Computed values

With hybrid DFT (HSE06), we obtain for Al2In2BP5 (Cm, monoclinic) ((010) in-plane biaxial strain of -1.2%) an average volume per atom of 19.9 Å^3/atom.
With PET-MAD-S 1.6 (machine-learned potential), we obtain for Zn2Lu (P6/mmm, hexagonal) an average volume per atom of 18.6 Å^3/atom.
Calculations on Ce2Sr3BaO6 (C2, monoclinic) with DFT-PBEsol yield an average volume per atom of 16.7 Å^3/atom.
Calculations on rock-salt NaCl ((110) in-plane biaxial strain of +0.75%) with DFT (r2SCAN) yield an average volume per atom of 21.8 Å^3/atom. As measured, unstrained NaCl (Fm-3m) has a volume of 22.42 Å³/atom (295 K, diffraction).